Simulation summary

PBE+D3(BJ) run on trigonal zirconium ditelluride (P-3m1, trigonal) finished: volume = 28 Å³ per atom
LDA run on monoclinic ZrPtS2Se2 (C2/m, monoclinic), (100) biaxial strain, ε = -0.5% finished: volume = 20 Å³ per atom
PBEsol run on Ni2In-type Fe2Ge finished: net moment = 1.1 μB per atom
r²SCANh run on triclinic ScInSiGeO7 (P1, triclinic), (001) biaxial strain, ε_∥ = +2.4%, ε_⊥ = 0 finished: calculated band gap = 4.6 eV
PBE run on hexagonal FePtAs (P-62m, hexagonal), in the unit cell of FePtP finished: calculated band gap = 0.0 eV
PBEsol run on Zn8S5Se3 (P3m1), +3% biaxial strain in the (0001) plane finished: energy relative to the unstrained cell = 15.27 meV/atom, mean in-plane stress, positive in tension = 4.005 GPa
PBE run on hexagonal SrScCu10 (P6/mmm, hexagonal), -1.5% uniaxial strain parallel to [0001] finished: volume = 15 Å³ per atom
PBE run on orthorhombic ScOH (Fddd, orthorhombic), pressure: 9 GPa finished: volume = 11 Å³ per atom
PET-OMat-S (machine-learned potential) run on Mn3Ir3Sn2 (P4mm) (remark: without LO-TO splitting) finished: top optical phonon = 234 cm⁻¹
PBE run on BaTiO3 (Amm2) (remark: without LO-TO splitting) finished: top optical phonon = 542 cm⁻¹ [lab value: highest zone-centre phonon = 532 cm⁻¹ (Raman scattering)]
LDA run on ZrGeO4 (P-4m2) (remark: doubtful) finished: hole mass (harmonic mean over directions) = 1.493 m_e
PBE run on tetragonal LaBiAl2O6 (I-42m, tetragonal), (001) biaxial strain, ε = +1.5% finished: lattice constant a = 5.451 Å, lattice constant c = 7.588 Å, density = 7.332 g/cm³, mean distance to the nearest neighbour = 2.038 Å, shortest distance from Bi to its first shell of neighbours = 2.474 Å, longest distance from Bi to its first shell of neighbours = 2.949 Å
r²SCAN+D3(BJ) run on trigonal BiSbSe2 (P3m1, trigonal) (remark: doubtful: it includes the strain energy of another functional's geometry) finished: energy of formation = -0.3 eV per atom
LAK run on tetragonal PbAl2HfO6 (P4/mmm, tetragonal) finished: mean electron mass = 0.58 electron masses
PET-OMat-S (machine-learned potential) run on rhombohedral NiAuZn2Ge2 (R3m, rhombohedral) finished: elastic constant C44 = 19.24 GPa, Poisson's ratio (Hill average) = 0.406, longitudinal speed of sound in a polycrystal = 3.688 km/s, transverse speed of sound in a polycrystal = 1.467 km/s, elastic Debye temperature = 191.6 K
PET-OMat-S (machine-learned potential) run on monoclinic Ru2CoPtSi8 (P2/m, monoclinic) (remark: without LO-TO splitting) finished: top optical phonon = 369 cm⁻¹